Calculated properties

Compound & Symmetry & Case & Method & Result & experiment \\
\hline
YU$_2$O$_7$ & R$\bar{3}$m & - & r2SCAN & density 8.75 g/cc; signed distance to the hull of all other phases (positive above) 28 meV atom⁻¹; E$_{coh}$ 7.04 eV/atom & - \\
NaAsF6 & Fm-3m & - & HSE06 & calculated energy gap 8.15 eV & - \\
CuAl$_5$O$_8$ & F$\bar{4}$3m & - & r2SCAN+rVV10 & calculated E$_g$ (direct) 1.39 eV & - \\
Ag2Al2Te3Se & C2 & - & r2SCAN+rVV10 & modulus of rigidity 17 GPa; elastic modulus 46 GPa & - \\
Ca$_{16}$Zr$_{15}$GeO$_{48}$ & P$\bar{1}$ & - & r2SCAN0 & calculated energy gap 6.86 eV & - \\
NbPt$_2$ & Immm & - & r2SCAN & average volume per atom 15.8 Å³ per atom & volume = 15.60 Å³/atom (diffraction) \\
Y2Ge5 & Pmmn & (001) surface & RPBE & non-dissociative N$_2$ adsorption energy with the RPBE functional -0.36 eV & - \\
PbSb2O6-type calcium metaantimonate & P$\bar{3}$1m & - & HSE06 & magnetization M 0.00 μB per atom & - \\